Q: What does PBE+U give for orthorhombic erbium ferrite?
A: The total (electronic + ionic) dielectric constant is 29.0.

Q: What does B3LYP give for BiTeI (bismuth tellurium iodide) [No. 156] (remark: it relaxed far from the starting structure)?
A: The total (electronic + ionic) dielectric constant is 21.5.

Task: estimate the HSE06+D3 result for BiMn₂O₅ [No. 55].
Answer: total (electronic + ionic) dielectric constant 25.2

Measurements on LaPO4 (P21/c) find a static permittivity of 11.1 (ceramic, microwave frequency).
Q: What does r2SCANh give for LaPO4 [P21/c]?
A: The total (electronic + ionic) dielectric constant is 11.6.

In experiments on CaWO4 (I41/a), the static permittivity is 10 (ceramic, microwave frequency).
Task: estimate the r2SCAN+D3 result for scheelite-type calcium wolframate.
Answer: total (electronic + ionic) dielectric constant 10.4

In the lab, CaSi2B2O8 (Pnma) shows a static permittivity of 6.74 (by parallel-plate capacitance, on a single crystal).
Q: What does r2SCAN0 give for danburite (CaSi₂B₂O₈)?
A: The total (electronic + ionic) dielectric constant is 6.7.

Q: What does PBE+U give for olivine lithium manganese(II) phosphate?
A: The total (electronic + ionic) dielectric constant is 13.4.

Measurements on MgFe2O4 (Fd-3m) find a static permittivity of 9.66 (ceramic, at 6.6 cm wavelength, sintered 1200 C, quenched).
Task: estimate the r2SCAN+rVV10, with HSE06's ε∞ result for inverse spinel magnesium ferrite [No. 74].
Answer: total (electronic + ionic) dielectric constant 15.7

Task: estimate the PBE+D3 result for BiMg₂VO₆ [No. 62].
Answer: total (electronic + ionic) dielectric constant 13.1

Experimentally, Na2MoO4 (Fd-3m) has a static permittivity of 4.1 (α, ceramic, at 13.394 GHz, sintered at 660 °C).
Q: What does B3LYP give for Na2MoO4 [Fd-3m]?
A: The total (electronic + ionic) dielectric constant is 6.6.

As measured, CaS (Fm-3m) has a static permittivity of 9.3.
Q: What does BLYP give for B1 calcium monosulfide?
A: The total (electronic + ionic) dielectric constant is 13.1.

Experimentally, KNO3 (Pnma) has a static permittivity of 5 (293 K).
Task: estimate the PBE+D3 result for α-nitrate of potash.
Answer: total (electronic + ionic) dielectric constant 4.5

Experimentally, BaGa2Si2O8 (phase not stated) has a static permittivity of 7.6 (ceramic, at microwave frequency).
Task: estimate the r2SCAN+rVV10 result for BaGa₂Si₂O₈ [No. 15].
Answer: total (electronic + ionic) dielectric constant 7.9

Experiment gives CaMgSi2O6 (C2/c) a static permittivity of 8.6 (diopside).
Task: estimate the r2SCANh result for diopside (CaMgSi2O6) [C2/c].
Answer: total (electronic + ionic) dielectric constant 7.9

In the lab, BaWO4 (I41/a) shows a static permittivity of 8.2 (ceramic, microwave frequency, sintered).
Task: estimate the HSE06+D3 result for scheelite-type barium tungsten oxide.
Answer: total (electronic + ionic) dielectric constant 8.6

As measured, Sr(Y0.5Ta0.5)O3 (alloy, perovskite) has a static permittivity of 28 (ceramic, microwave frequency).
Q: What does GGA-PBEsol give for Sr₂YTaO₆ (strontium yttrium tantalate) [No. 14]?
A: The total (electronic + ionic) dielectric constant is 28.1.

In experiments on AgBr (Fm-3m), the static permittivity is 13.1 (at 2 MHz).
Task: estimate the r2SCAN+D3 result for rocksalt silver monobromide [No. 225].
Answer: total (electronic + ionic) dielectric constant 11.3

As measured, BiVO4 (C2/c) has a static permittivity of 68 (polycrystal, microwave measurement at 5 GHz).
Q: What does GGA-PBEsol give for tetragonal scheelite BiVO4 [I41/a]?
A: The total (electronic + ionic) dielectric constant is 52.9.

When NiO (Fm-3m) is measured, the static permittivity is 11.75 (298 K).
Q: What does RPBE give for NiO (nickelous oxide) [No. 225]?
A: The total (electronic + ionic) dielectric constant is 27.2.

Experimentally, TeO2 (P41212) has a static permittivity of 23.4 (single crystal, 298 K).
Task: estimate the revPBE result for paratellurite (tellurium(IV) oxide).
Answer: total (electronic + ionic) dielectric constant 23.6

Experiment gives BeO (P63mc) a static permittivity of 6.6 (microwave).
Task: estimate the HSEsol result for bromellite (beryllium monoxide).
Answer: total (electronic + ionic) dielectric constant 6.8

In the lab, Mg3(BO3)2 (Pnnm) shows a static permittivity of 7.2 (ceramic, at 16 GHz).
Q: What does revPBE+D3 give for kotoite (trimagnesium diborate)?
A: The total (electronic + ionic) dielectric constant is 7.4.

In experiments on AlSb (F-43m), the static permittivity is 11 (300 K).
Q: What does B3LYP give for cubic aluminium antimonide?
A: The total (electronic + ionic) dielectric constant is 11.5.

When CsF (Fm-3m) is measured, the static permittivity is 8.08 (290 K).
Q: What does r2SCAN0 give for rocksalt caesium fluoride [No. 225]?
A: The total (electronic + ionic) dielectric constant is 8.1.

Experiment gives YbS (Fm-3m) a static permittivity of 9.6 (77 K).
Task: estimate the HSE06+D3 result for rocksalt ytterbium(II) sulfide.
Answer: total (electronic + ionic) dielectric constant 13.0

In experiments on Ca2Mg5Si8O22(OH)2 (C2/m), the static permittivity is 7.6 (tremolite).
Q: What does B3LYP give for tremolite (Ca₂Mg₅Si₈O₂₂(OH)₂)?
A: The total (electronic + ionic) dielectric constant is 6.7.

When Be3Al2Si6O18 (P6/mcc) is measured, the static permittivity is 6.31 (beryl, at about 100 Hz, electrostatic force method).
Task: estimate the B3LYP result for Be₃Al₂Si₆O₁₈ beryl.
Answer: total (electronic + ionic) dielectric constant 5.3

Experiment gives KI (Fm-3m) a static permittivity of 4.94 (NaCl structure).
Q: What does BLYP give for KI [Fm-3m]?
A: The total (electronic + ionic) dielectric constant is 6.5.

When MnMoO4 (C2/m) is measured, the static permittivity is 9.32 (polycrystal, 97% dense, microwave dielectric measurement).
Q: What does GGA-PBEsol give for wolframite-type MnMoO4 [P2/c]?
A: The total (electronic + ionic) dielectric constant is 35.0.

As measured, GeS (Pnma) has a static permittivity of 25.1 (along c).
Q: What does HSE06 hybrid DFT give for alpha-germanium(II) sulfide?
A: The total (electronic + ionic) dielectric constant is 15.5.

Measurements on CuN3 (I41/a) find a static permittivity of 9.3.
Q: What does RPBE give for CuN3 [I41/a]?
A: The total (electronic + ionic) dielectric constant is 3.2.

Experiment gives BaSi2O5 (Pnma) a static permittivity of 6.7 (polycrystal, 92% dense, Hakki-Coleman resonator).
Task: estimate the revPBE result for sanbornite (barium disilicate).
Answer: total (electronic + ionic) dielectric constant 9.7